Computed values

Compound	Symmetry	Case	Functional	Remark	Result	expt.
alumotantite (AlTaO4)	-	-	DFT (r2SCAN)	-	volume 10.0 Å3/atom	volume 10.06 Å³/atom (diffraction)
Ag(111) [Fm-3m]/ZnS(111)A [F-43m] contact	-	-	r²SCAN+rVV10 with HSE06 band edges	this method failed a lab check: a barrier's change between two metals on one substrate	Schottky barrier Φ_n 1.49 eV; Schottky barrier Φ_p 1.92 eV	Ag on ZnS: Schottky barrier for electrons 1.65 eV (298 K, vacuum-cleaved surface, photoresponse)
LiTa4ON2	R-3m	no spin	DFT (r2SCAN)	-	formation energy -1.03 eV atom⁻¹	-
Ta2N(10-10) [P-31m]/ZnSiN2(010) [Pna2_1] contact	-	-	r²SCAN+rVV10 with HSE06 band edges	this method failed a lab check: a barrier's change between two metals on one substrate	Schottky barrier Φ_n 2.42 eV; Schottky barrier Φ_p 2.46 eV	-
TiSi2(010) [Cmcm]/SrS(100) [Fm-3m] contact	-	-	r²SCAN+rVV10 with HSE06 band edges	this method failed a lab check: a barrier's change between two metals on one substrate	Schottky barrier Φ_n 0.717 eV; Schottky barrier Φ_p 2.70 eV	-
NaCl(110) [Fm-3m] on HfGeTe4(010) [Cmc2_1]	-	-	r²SCAN+rVV10	-	work per unit area to separate the interface into two free surfaces 0.232 J/m^2; shortest nearest-neighbor distance across the interface 3.25 Å; interface dipole potential 0.0855 eV	-
LaPb3(110) [Pm-3m] on VFeSb(110) [F-43m]	-	-	r²SCAN+rVV10	this method failed a lab check: work of separation	work per unit area to separate the interface into two free surfaces 1.87 J/m^2	-
GaP(110) [F-43m] on BiAlO3(11-20) [R3c]	-	-	r²SCAN+rVV10	-	shortest nearest-neighbor distance across the interface 1.87 Å; interface dipole potential 0.139 eV	-
junction between YLuO3 and KTaO3 on a (001) YLuO3 substrate	-	-	a dielectric-dependent hybrid + spin-orbit coupling	this method failed a lab check: barrier for electrons	conduction band offset E_c(KTaO3) − E_c(YLuO3) -3.00 eV	-
Fm-3m NbC(100) on F-43m BeTe(100), fit 2	-	-	r²SCAN+rVV10	this method failed a lab check: work of separation	work per unit area to separate the interface into two free surfaces 1.05 J/m^2	-
hexagonal Y5C2Te3	P6_3/mmc, no. 194	-	r²SCAN+rVV10	-	volumetric mass density 6.01 g/cm³; energy relative to competing phases 23 meV per atom; atomisation energy per atom 5.65 eV atom⁻¹; density of states at the Fermi energy 0.32 per eV per atom	-
Ir(001) deposited on tetragonal zirconia-structured HfO2(101)	-	-	r²SCAN+rVV10	this method failed a lab check: a work of adhesion's change between two substrates	reversible work per unit area to separate the interface into two free surfaces 1.79 J/m^2; W_adh (upper limit 2 × metal surface energy) 1.79 J/m^2; contact angle θ 120 deg	-
Nb2Se9(001) [P-1] covered by KF(100) [Fm-3m], lattice match 2	-	-	r²SCAN+rVV10 with HSE06 band edges	-	valence band offset E_v(KF) − E_v(Nb2Se9) -1.88 eV; conduction band offset E_c(KF) − E_c(Nb2Se9) 5.03 eV	-
La2Zr2O7(110) [Fd-3m] on As2Se3(010) [P2_1/c]	-	-	r²SCAN+rVV10	-	work per unit area to separate the interface into two free surfaces 0.324 J/m^2; shortest nearest-neighbor distance across the interface 2.64 Å; interface dipole potential -0.152 eV	-
triclinic CoNi7Si8	P-1, no. 2	-	DFT (r2SCAN)	-	shear modulus G 93 GPa; Young's modulus of elasticity 238 GPa	-
TiN(001) on BeO(11−20) (wurtzite structure)	-	-	r²SCAN+rVV10	this method failed a lab check: a work of adhesion's change between two substrates	reversible work per unit area to separate the interface into two free surfaces 0.470 J/m^2; W_adh (upper limit 2 × metal surface energy) 0.472 J/m^2; contact angle θ 137 deg	-
Pt(100) [Fm-3m]/AlGaN2(010) [Pmc2_1] [wurtzite (10-10)] contact	-	-	r²SCAN+rVV10 with HSE06 band edges	this method failed a lab check: a barrier's change between two metals on one substrate	Schottky barrier Φ_n 2.65 eV; Schottky barrier Φ_p 1.74 eV	-
BiTi8O7(010) [Cmmm]/PbI2(0001) [P6_3mc] [4H polytype] contact	-	-	r²SCAN+rVV10 with HSE06 band edges	this method failed a lab check: a barrier's change between two metals on one substrate	Schottky barrier Φ_n -0.609 eV; Schottky barrier Φ_p 2.81 eV	-
tetragonal YZr8Al3	P4/mmm, no. 123	-	DFT (r2SCAN)	-	volumetric mass density 5.78 g/cm³; energy relative to competing phases 44 meV per atom; atomisation energy per atom 5.30 eV atom⁻¹; density of states at the Fermi energy 0.94 per eV per atom	-
hexagonal Y2CTe	P6_3/mmc, no. 194	-	r²SCAN+rVV10	-	shear modulus G 63 GPa; Young's modulus of elasticity 155 GPa	-
InN(11-20) [P6_3mc] covered by KMgF3(110) [Pm-3m], lattice match 2	-	-	r²SCAN+rVV10 with HSE06 band edges	-	valence band offset E_v(KMgF3) − E_v(InN) -4.67 eV; conduction band offset E_c(KMgF3) − E_c(InN) 4.44 eV	-
ZrSe3/SnS2 heterobilayer	-	-	r²SCAN+rVV10 with HSE06 band edges	this method failed a lab check: barrier for holes	valence band offset E_v(SnS2) − E_v(ZrSe3) -1.55 eV	-
orthorhombic MgHf2InB4	Pmm2, no. 25	-	DFT (r2SCAN)	-	total magnetic moment per atom 0.00 μ_B/atom	-
Ca4As2O(001) [I4/mmm] covered by BaHBr(001) [P4/nmm]	-	-	r²SCAN+rVV10 with HSE06 band edges	-	valence band offset E_v(BaHBr) − E_v(Ca4As2O) -1.91 eV; conduction band offset E_c(BaHBr) − E_c(Ca4As2O) 0.310 eV	-
SiO2(100) [P4_12_12] covered by Ba2OTe(001) [P4/nmm], lattice match 3	-	-	r²SCAN+rVV10 with HSE06 band edges	-	valence band offset E_v(Ba2OTe) − E_v(SiO2) 2.85 eV; conduction band offset E_c(Ba2OTe) − E_c(SiO2) -2.29 eV	-
TmAu(110) [Pm-3m] on MgSb2O6(001) [P4_2/mnm]	-	-	r²SCAN+rVV10	-	shortest nearest-neighbor distance across the interface 2.02 Å; interface dipole potential -1.62 eV	-
BiOBr/WSi2N4 heterobilayer	-	-	r²SCAN+rVV10 with HSE06 band edges	-	conduction band offset E_c(BiOBr) − E_c(WSi2N4) -1.93 eV	-
SrTiO3(110) [Pm-3m] covered by ZnS(110) [F-43m]	-	-	r²SCAN+rVV10 with HSE06 band edges	-	valence band offset E_v(ZnS) − E_v(SrTiO3) 1.97 eV; conduction band offset E_c(ZnS) − E_c(SrTiO3) 2.04 eV	-
LiZn(110) [Fd-3m]/InF3(10-14) [R-3c] contact	-	-	r²SCAN+rVV10 with HSE06 band edges	this method failed a lab check: a barrier's change between two metals on one substrate	Schottky barrier Φ_n -0.0428 eV; Schottky barrier Φ_p 6.48 eV	-
CaS(100) [Fm-3m] on Bi2In4S9(100) [P2_1/m]	-	-	r²SCAN+rVV10	-	work per unit area to separate the interface into two free surfaces 0.359 J/m^2; shortest nearest-neighbor distance across the interface 2.63 Å; interface dipole potential -1.22 eV	-
Pd3P	Pnma	(010) surface	DFT (r2SCAN)	-	surface energy per unit area 1.33 J/m^2	-
rhombohedral Mo2Ni3P	R-3m, no. 166	-	DFT (r2SCAN)	-	formation energy -0.32 eV atom⁻¹	-